Simulation summary

Crystal & Space group & Case & expt. & Functional & Volume [Å3/atom] \\
\hline
ordered Hf$_{0.25}$Ti$_{0.75}$O$_2$ & #10 & (001) plane strained biaxially by +1.2% & - & DFT (PBE) & 11.3 \\
4H-silicon carbide & - & (0001) plane strained biaxially by -0.75% & unstrained SiC (R3m): volume = 10.33 Å³/atom (diffraction) & Vashishta (force field) & 10.2 \\
Sc8YInN10 & P-1 & - & - & MS2 & 11.9 \\
NiPd & #166 & (0001) plane strained biaxially by +0.75% & - & MEAM (force field) & 13.3 \\
Ni$_3$Co$_2$Si$_{10}$ & #139 & (001) plane strained biaxially by -1.5% & - & DFT (PBE) & 12.8 \\
scandium nitride & #225 & +1% strain applied along the [111] axis & unstrained ScN (Fm-3m): volume = 11.46 Å³/atom (diffraction) & DFT (LDA) & 10.9 \\
PdCo3 & Pm-3m & - & - & PET-OMat-S (machine-learned potential) & 12.1 \\
Cu$_3$ScSe$_3$ & #148 & - & - & PET-OMAD-S (machine-learned potential) & 17.8 \\
Ni$_2$Co$_3$Si$_{10}$ & #71 & (100) plane strained biaxially by -2% & - & DFT (PBE) & 12.6 \\
Hf3ZrO8 & C2/m & -3% biaxial strain in the (001) plane & - & DFT (LDA) & 11.9 \\
MnFe2Pd3Ni6 & Pm & +1.5% uniaxial strain along [001] & - & MACE-MPA-0 (machine-learned potential) & 12.6 \\
ordered In$_{0.5}$Al$_{0.25}$Ga$_{0.25}$As & #6 & +1% strain applied along the [100] axis & - & DFT (PBEsol) & 25.4 \\
ordered In$_{0.6}$Al$_{0.4}$P$_{0.2}$Sb$_{0.8}$ & #160 & - & - & DFT (PBE) & 31.8 \\
B$_2$NAs & #115 & -1% strain applied along the [001] axis & - & WC & 9.5 \\
AuMg$_3$ & #194 & (0001) plane strained biaxially by +0.8% & unstrained AuMg3 (P63/mmc): volume = 19.72 Å³/atom (diffraction) & DFT (PBE) & 20.7 \\
copper(I) oxide & #224 & +1.5% strain applied along the [111] axis & unstrained Cu2O (Pn-3m): volume = 12.96 Å³/atom (diffraction) & PET-OMat-S (machine-learned potential) & 13.1 \\